First-principles data

We ran DFT-r2SCAN on Nb₆OsPd [Pm3̄] and found that its incompressibility is 217 GPa.
We ran DFT-r2SCAN on Sr₅Ni₂Bi [I4/mcm] and found that its incompressibility is 28 GPa.
We ran DFT-r2SCAN on Nb₃Be₂B₂ [Immm] and found that its incompressibility is 222 GPa.
When Y2Bi2O [C2/m] is calculated with r2SCAN+rVV10, the incompressibility is 58 GPa.
When Cu₂GaAlSe₂S₂ [C2] is calculated with DFT-r2SCAN, the incompressibility is 78 GPa.
When LaAgSb₂ [P4/nmm] is calculated with DFT-r2SCAN, the incompressibility is 65 GPa. In experiments on it, the bulk modulus is 74 GPa (powder, synchrotron XRD in a diamond anvil cell).
When TmNi₂Si₂ [I4/mmm] is calculated with DFT-r2SCAN, the incompressibility is 152 GPa.
When Ba₅Mg₄Au₄ [C2/m] is calculated with DFT-r2SCAN, the incompressibility is 20 GPa.
We ran r2SCAN+rVV10 on Y₃Pd₂Ag₃ [Cmcm] and found that its incompressibility is 91 GPa.
When LaCu4Al2 [I4/mmm] is calculated with DFT-r2SCAN, the incompressibility is 108 GPa.
When AgBiTe [C2/m] is calculated with r2SCAN+rVV10, the incompressibility is 34 GPa.
When Hf₇IrO₁₆ [P1] is calculated with DFT-r2SCAN, the incompressibility is 96 GPa.
When Sr₂SiTe₂S₂ [P2₁/m] is calculated with r2SCAN+rVV10, the incompressibility is 37 GPa.
When AgAlGeTe₄ [I4̄] is calculated with DFT-r2SCAN, the incompressibility is 30 GPa.
We ran DFT-r2SCAN on Hf₂Ga₃Al [Cmmm] and found that its incompressibility is 116 GPa.
When Ta₅Ga₂C₃ [R3̄m] is calculated with DFT-r2SCAN, the incompressibility is 230 GPa.
When V₃AlC₂ [P6₃/mmc] is calculated with DFT-r2SCAN, the incompressibility is 211 GPa.
We ran DFT-r2SCAN on NdBi₂O₄Cl [P4/mmm] and found that its incompressibility is 73 GPa.
We ran r2SCAN+rVV10 on ScIn₂Se₄ [R3̄m] and found that its incompressibility is 35 GPa.
We ran DFT-r2SCAN on Ga2Al4O9 [C2/m] and found that its incompressibility is 197 GPa.
When Hf2Cu2Ga3 [I4/mmm] is calculated with DFT-r2SCAN, the incompressibility is 129 GPa.
When TaPd₈ [I4/mmm] is calculated with DFT-r2SCAN, the incompressibility is 199 GPa.
When PrAuGe [P63mc] is calculated with DFT-r2SCAN, the incompressibility is 91 GPa.
We ran DFT-r2SCAN on Gd(CN₂)Cl [P2₁/m] and found that its incompressibility is 89 GPa.
We ran r2SCAN+U on Li₂Ni₄Si₄O₁₃ [P1̄] and found that its incompressibility is 132 GPa.
We ran r2SCAN+rVV10 on Mg₂Ag₆Ga [P4₂/mnm] and found that its incompressibility is 94 GPa.
When CaTiMo(PO₄)₃ [R3c] is calculated with r2SCAN+U, the incompressibility is 127 GPa.
We ran DFT-r2SCAN on Sc₆Ni₂Ge [Immm] and found that its incompressibility is 81 GPa.
When HfMn [Fd-3m] is calculated with DFT-r2SCAN, the incompressibility is 99 GPa.
We ran DFT-r2SCAN on gamma-SrRh₂As₂ and found that its incompressibility is 85 GPa.
When 6H-perovskite LiBa₃Ir₂O₉ is calculated with DFT-r2SCAN, the incompressibility is 89 GPa.
We ran r2SCAN+rVV10 on Rb₂MgO₂ [Ibam] and found that its incompressibility is 47 GPa.